Computed values

- PtIn2 [Fm-3m]: SCAN DOS near E_F (about ±0.4 eV) 0.412 states/eV per atom
- monoclinic GaTe [C2/m], sheet, 1 layer: PBE+D4 (remark: doubtful: the k-mesh, or the interpolation on it, may be too coarse) theoretical lowest direct band-gap energy E_dir 1.285 eV; vs measured: GaTe (C2/m): band gap 1.67 eV (nanostructure, 4 layers, room-temperature photoluminescence peak)
- Ga3Al2P5 [R3m], (11-20) surface, 7.8 Å film: GGA-PBEsol EA 4.3 eV
- diamond-cubic Ge [Fd-3m], (110) surface, 4.0 Å film, hydrogen-capped: GGA-PBE surface energy γ relative to the bulk crystal and gas-phase H2 0.326 J/m2
- InN [F-43m], (110) surface, 14.3 Å film: PET-OMAD-S (machine-learned potential) surface energy γ 1.5 J/m2
- Ge2BiSb3Te8 [Cm], sheet, 1 layer: rev-vdW-DF2 (remark: doubtful) EA 4.4 eV
- tetragonal TaMoCo6 [#123], neutral Co monovacancy (next to 8 Co and 4 Mo), 32-site supercell: r²SCAN+rVV10 DOS near E_F (about ±0.4 eV) 0.629 states/eV per atom, spin polarization near the Fermi level -37.66 %, total spin magnetic moment of the cell 9.877 μ_B, largest on-site spin moment 0.871 μ_B
- SnGe3Si2N8 [Pm], C substituting for N (site 7 of 8), 1 in 16: HSE06@PBE (remark: doubtful) theoretical max. energy gap near E_F 1.886 eV
- rhombohedral RuCuAl4 [#166], Cd at the Al position (4-fold site), sublattice concentration 1/16: GGA-PBEsol ΔE_sub 0.9 eV
- anti-CdCl2-type cesium monoxide [#166], with +2% equibiaxial strain applied parallel to (0001): GGA-PBEsol a-axis length 4.207 Å, c-axis length 20.28 Å; vs measured: unstrained Cs2O (R-3m): a = 4.256, c = 18.99 Å (X-ray powder diffraction)
- orthorhombic IrCoSi2 [#26]: GGA-PBE cell volume per atom 13 A^3/atom
- NbWGe2Si2 [C2/m], (100) surface, 8.1 Å film: r²SCAN DOS near E_F (about ±0.2 eV) 0.518 states/eV per atom
- HfSiZrTiO8 [Pmm2]: vdW-DF-cx cell volume per atom 18 A^3/atom
- (101) tetragonal nickel monosulfide surface [#131], 14.2-Å-thick slab: GGA-PBEsol surface energy γ 0.7 J/m2
- rhombohedral SnGeSeTe [#160], neutral Cu in an interstitial position, 28-site supercell: rev-vdW-DF2 theoretical occupied-unoccupied gap 0.000 eV
- (110) body-centered cubic molybdenum surface, 11.2-Å-thick slab: WC (remark: doubtful: it includes the strain energy of another functional's geometry) surface energy γ 3.1 J/m2; vs measured: Mo (bcc, Im-3m): mean surface energy 2.2 J/m²
- (100) tetragonal LaSi2TaO8 surface [#119], 10.3-Å-thick slab: GGA-PBEsol EA 3.9 eV
- monoclinic Ga2Al4As2PSb3 [#6]: HSE theoretical band gap E_g 1.1 eV
- orthorhombic GeSi2N4 [#74], neutral Ge-on-Si antisite defect (4-fold site), 28-atom supercell, elemental reference states: TPSS (remark: doubtful: it includes the strain energy of another functional's geometry) E_form 2.1 eV
- (11-20) trigonal MgIn2HfO6 surface [#164], 7.0-Å-thick slab: GGA-PBEsol surface energy γ 0.9 J/m2
- trigonal Pt3SSe5 [#157], 2D sheet, 3 layers thick: HSE (remark: doubtful) EA 4.9 eV
- cubic HfZr3N4 [#221]: PET-OMat-S (machine-learned potential) ΔH_f -1.8 eV per atom
- orthorhombic Ga4PN2As [#25]: GGA-PBE ρ 5.191 g/cm^3, mean NN distance 2.144 Å, a-axis length 3.594 Å, unit-cell parameter b 7.218 Å, c-axis length 5.090 Å, mean nearest-neighbour (NN) distance of phosphorus for a coordination number of 4 2.313 Å
- (0001) hexagonal close-packed metallic lithium surface, 15.0-Å-thick slab: r²SCAN work function Φ 3.3 eV; vs measured: Li (Im-3m): work function 2.93 eV
- Bi4SSeTe4 [C2/m]: LDA (remark: doubtful: the gap is so narrow that the bands may be crossed or inverted) theoretical band gap E_g 0.1 eV
- tetragonal titanium orthosilicate [#82]: vdW-DF-cx (remark: doubtful: it includes the strain energy of another functional's geometry) mixing energy relative to SiO2 and TiO2 in the I-42d structure 15.22 meV per atom
- CdCl2-type nickel dichloride [#166], 2D sheet, 2 layers thick: rev-vdW-DF2 largest on-site spin moment 1.423 μ_B
- GaAl6As5Sb2 [Cm], neutral As-on-Sb antisite (next to 4 Al), 42-atom cell, from the pure elements: GGA-PBEsol E_form -0.8 eV
- orthorhombic MgAl2 [#65], neutral Al monovacancy (site 2 of 3), 36-site supercell: r²SCAN+rVV10 DOS near E_F (about ±0.4 eV) 0.388 states/eV per atom
- (11-20) rhombohedral lithium osmate surface [#167], 5.1-Å-thick slab: GGA-PBEsol mean NN distance 1.867 Å, slab thickness d between the centres of the outermost atoms 4.797 Å, shortest interatomic distance 1.759 Å
- orthorhombic Hf3Zr [#25], Nb at the Zr position, doped with 25% niobium: GGA-PBEsol a-axis length 3.143 Å, unit-cell parameter b 5.028 Å, c-axis length 5.451 Å, ⟨d⟩ from the doped site to its 12 NNs 3.096 Å, ΔV/V (per-atom volumes) -1.327 %
- NaBa6Sc [P-6m2], neutral Sc interstitial, 24-atom cell: GGA-PBE largest displacement of a host atom 0.962 Å